1. PtSe2 (platinum(IV) selenide) [R-3m], 2D sheet, N = 5 layers: r2SCAN meta-GGA electron affinity χ 4.73 eV
2. Y3In3Ga2N8 [Pm], neutral In vacancy (site 3 of 3), 32-atom cell, from the pure elements: HSE06 hybrid DFT (remark: doubtful: it includes the strain energy of another functional's geometry) formation enthalpy 6.05 eV
3. Y2Pd4ZnSi3 [P-4m2], Ag substituting for Zn, 1 in 4: r2SCAN+SOC D(E) averaged from about 0.4 eV below to about 0.4 eV above E_F 0.516 states/eV per atom
4. ZrCuAl2 [P4/mmm], neutral interstitial carbon, 32-atom host supercell, chemical potentials taken from the elemental phases: r2SCAN meta-GGA formation enthalpy 0.66 eV
5. L12 Pt3Ag [Pm-3m]: DFT-LDA D(E) averaged from about 0.4 eV below to about 0.4 eV above E_F 0.922 states/eV per atom
6. Th2NSbO, film with its surfaces parallel to the (100) planes, about 10 Å thick, with zirconium in place of the outermost thorium: GGA-PBEsol workfunction 3.47 eV
7. Ca2PtAl3 [P63/mmc], neutral Ca vacancy, 36-atom cell, from the pure elements: GGA-PBEsol formation enthalpy 2.03 eV
8. Se [Pm-3m], Br substituting for Se, 1 in 32: r2SCAN meta-GGA a 2.825 angstrom, average distance from the impurity site to the 6 nearest atoms 2.995 angstrom, change in cell volume per atom 1.100 %
9. BaFeRhP2 [I-4m2], neutral antisite rhodium on the iron sublattice, 25-atom host supercell, chemical potentials taken from the elemental phases: PET-OMat-S (machine-learned potential) formation enthalpy -0.64 eV
10. Cs2RbMnO4 [Imm2], (100) surface, 12.5 Å film: r2SCAN+rVV10 electron affinity χ 1.50 eV
11. (010)-oriented Ti2Nb2In surface [C2/m], slab thickness = 11.1 Å: r2SCAN meta-GGA average nearest-neighbour interatomic distance 2.723 angstrom, film thickness t from the outermost nuclear positions 9.010 angstrom, closest atom–atom distance 2.596 angstrom
12. (110)-oriented Ir2Co surface [I4/mmm], slab thickness = 9.4 Å: HSE06 hybrid DFT D(E) averaged from about 0.2 eV below to about 0.2 eV above E_F 0.530 states/eV per atom, spin polarisation near the Fermi level -3.33 %, largest single-site spin moment (m_max) 2.305 μ_B
13. Ca2Ag2Zn [C2/m]: GGA-PBEsol volume per atom 23.0 Å3/atom
14. Ba2BiTaO6 [R-3]: r2SCAN-L calculated widest band gap in the vicinity of the Fermi level 2.755 eV, calculated E_gap (HOMO-LUMO) 2.755 eV; vs experiment: Ba2BiTaO6 (R-3): band gap 3.2 eV (film, 40 nm, optical absorption)
15. Ag3CuIn3 [P63/mmc], (0001) surface, 11.2 Å film: HSE06 hybrid DFT D(E) averaged from about 0.2 eV below to about 0.2 eV above E_F 0.330 states/eV per atom
16. MgPdGa [P-62m]: r2SCAN+SOC (remark: doubtful: it includes the strain energy of another functional's geometry) E_form -0.57 eV atom⁻¹
17. ThTa2O7 [C2/m]: HSE06 hybrid DFT calculated widest band gap in the vicinity of the Fermi level 4.272 eV, calculated E_gap (HOMO-LUMO) 4.272 eV
18. (100)-oriented Zr6AuAg surface [I4/mmm], slab thickness = 6.7 Å: PET-OMat-S (machine-learned potential) γ_surf 1.47 J/m2
19. MnCo4 [I4/m], (110) surface, 11.6 Å film: r2SCAN+rVV10 γ_surf 2.82 J/m2
20. LaNi8P2 [C2/m], neutral nickel monovacancy (next to 9 Ni and 1 P), 33-atom host supercell, chemical potentials taken from the elemental phases: optB88-vdW (remark: doubtful: it includes the strain energy of another functional's geometry) formation enthalpy 1.46 eV
21. (110)-oriented TaMoNiAl surface [F-43m], slab thickness = 10.8 Å: DFT-LDA calculated energy band gap 0.00 eV
22. Ni3PdCu2Sn2 [Pn-3m]: GGA-PBEsol (remark: doubtful: the cell and its end members may not have kept one structure) mixing energy relative to Ni2CuSn and Pd2CuSn in the Fm-3m structure 33.41 meV per atom
23. Ti6N [C2/m], tungsten substitutional on titanium, 1/24 substitution: DFT-LDA D(E) averaged from about 0.4 eV below to about 0.4 eV above E_F 1.007 states/eV per atom
24. Rb2NiS2 [Immm], arsenic substitutional on sulfur, 12.5% As-doped: GGA-PBEsol total spin magnetic moment of the cell 1 μ_B, largest single-site spin moment (m_max) 0.255 μ_B
25. In5N2As3 [Cm], sulfur substitutional on nitrogen, 1/6 substitution: WC (remark: doubtful: it includes the strain energy of another functional's geometry) ΔE_sub -1.28 eV
26. CoNi2Al4 [C2/m]: WC D(E) averaged from about 0.2 eV below to about 0.2 eV above E_F 0.360 states/eV per atom
27. LiFeTi2O6 [R3], neutral antisite lithium on the titanium sublattice (6-fold site), supercell of 40 atoms: PBEsol+DMFT (remark: not the ground state) largest local d moment surviving at long times in the paramagnet 4.340 μ_B, largest instantaneous d-shell magnetic moment 4.412 μ_B
28. Ba2SrZn2Ga2 [R-3m]: GGA-PBEsol lowest zone-centre optic mode frequency (negative when imaginary) 34.70 cm^-1
29. Ge5Si9C2 [Pmm2], neutral silicon monovacancy (site 6 of 6), supercell of 32 atoms: DFT-LDA D(E) averaged from about 0.4 eV below to about 0.4 eV above E_F 0.176 states/eV per atom
30. Rh2CoAl3 [P4/mmm], neutral cobalt monovacancy, supercell of 24 atoms: PBEsol+DMFT largest local d moment surviving at long times in the paramagnet 0.289 μ_B, largest instantaneous d-shell magnetic moment 1.373 μ_B
31. (10-10)-oriented Al3AsSb2 surface [P6_3mc], slab thickness = 3.7 Å: r2SCAN meta-GGA γ_surf 0.50 J/m2
32. TiNbCo5Al [P4/mmm], neutral titanium monovacancy, supercell of 32 atoms: GAM D(E) averaged from about 0.4 eV below to about 0.4 eV above E_F 0.745 states/eV per atom, spin polarisation near the Fermi level -58.70 %, total spin magnetic moment of the cell 7.135 μ_B, largest single-site spin moment (m_max) 1.318 μ_B